Simulation summary

According to PBE0@PBE, cubic aluminum nitride in F4̄3m, No. 216 has a calculated smallest direct gap of 6.003 eV. Experimentally, AlN (F-43m) has a smallest direct gap of 5.93 eV (film, spectroscopic ellipsometry).

At the HSE06@PBE level, hexagonal silica (SiO₂) in P6₂22, No. 180 (shear strain of +3% between the [112̄0] and [11̄00] directions) shows a calculated smallest direct gap of 7.547 eV. In the lab, unstrained SiO2 (P42/mnm) shows an optical gap of 8.75 eV (single crystal, 290 K, optical absorption threshold).

At the HSE level, Rb2PdCl4 in P4/mmm shows a calculated smallest direct gap of 3.112 eV.

At the HSEsol level, hexagonal Cs₆AuCuO₂ in P6̄m2, No. 187 (+1% isotropic strain within the (0001) plane) shows a calculated smallest direct gap of 2.423 eV.

At the GGA-PBEsol level, rhombohedral Mg₂InGa₃O₈ in R3̄m, No. 166 (-0.8% isotropic strain within the (0001) plane) shows a calculated smallest direct gap of 2.706 eV.

According to HSE, ZB gallium arsenide (-1.5% isotropic strain within the (001) plane) has a calculated smallest direct gap of 1.121 eV. Experimentally, unstrained GaAs (zincblende, F-43m) has a band gap of 1.42 eV (300 K, spectroscopic ellipsometry).

According to HSE03, tetragonal Sn₂ScTaO₆ in P4/mmm, No. 123 has a calculated smallest direct gap of 2.306 eV.

According to HSE, trigonal AlBNP in P3m1, No. 156 (at the lattice parameters of GaBNP) has a calculated smallest direct gap of 2.022 eV.

According to GW (G0W0 from PBEsol), rhombohedral KScSTe in R3m, No. 160 has a calculated smallest direct gap of 2.683 eV.

At the HSE06@PBE level, cubic BYNO (Ba₂YNbO₆) in Fm3̄m, No. 225 (+1.5% isotropic strain within the (110) plane) shows a calculated smallest direct gap of 4.688 eV. Experiment gives unstrained Ba2YNbO6 (Fm-3m) a band gap of 3.8 eV (powder, diffuse reflectance).

At the HSE level, wurtzite beryllium oxide (+2.4% isotropic strain within the (0001) plane) shows a calculated smallest direct gap of 8.824 eV. Measurements on unstrained BeO (wurtzite, P63mc) find a band gap of 10.6 eV.

At the r²SCAN level, monoclinic TaSbO₅ in Pm, No. 6 (-1.5% isotropic strain within the (001) plane) shows a calculated smallest direct gap of 3.017 eV.